Computed values

Q: What does GGA-PBEsol give for K2AgOBr in No. 123 (with the lattice vectors of K2NaOBr)?
A: The calculated direct band gap is 1.185 eV.

Task: estimate the GGA-PBEsol result for Cs3FI2 in No. 164 (with the lattice vectors of Cs3FBr2).
Answer: calculated direct band gap 4.099 eV

Task: estimate the GGA-PBEsol result for LaCuS2 in P3m1 (+0.75% shear strain between [0001] and [1-100]).
Answer: calculated direct band gap 1.833 eV

Task: estimate the r²SCAN result for InAl3P3As in Pmm2 (on the lattice of GaAl3P3As).
Answer: calculated direct band gap 1.788 eV

Task: estimate the AM05 result for Pb5S2Se3 in No. 139 (biaxially strained by -1.5% in the (001) plane) (remark: doubtful: the gap is so narrow that the bands may be crossed or inverted).
Answer: calculated direct band gap 0.122 eV

Q: What does DD-r²SCANH give for delafossite ScCuO2 in No. 166?
A: The calculated direct band gap is 3.901 eV.
As measured, it has an optical gap of 3.88 eV (3-layer polytype, powder, UV-vis absorption spectra).

Q: What does r²SCAN+SOC give for Sc4Ga3N7 in No. 160?
A: The calculated direct band gap is 1.619 eV.

Task: estimate the optB88-vdW result for SrCaTe2 in No. 123.
Answer: calculated direct band gap 1.945 eV

Task: estimate the HSE result for RbKBr2F2 in No. 63 (biaxially strained by +1.5% in the (100) plane).
Answer: calculated direct band gap 3.382 eV

Task: estimate the r²SCAN+D4+SOC result for delafossite CuInO2 in No. 166 ([0001]–[1-100] shear strain: +2.4%).
Answer: calculated direct band gap 1.173 eV

Q: What does DFT-LDA give for MgSc2Se4 in R-3m?
A: The calculated direct band gap is 1.915 eV.
Measurements on MgSc2Se4 (Fd-3m) find an optical gap of 2.3 eV (a weak edge, below a stronger one near 2.8 eV, at 295 K, from a Tauc plot of absorption, on a powder).

Q: What does HSE give for Y2Se3 in No. 12?
A: The calculated direct band gap is 2.555 eV.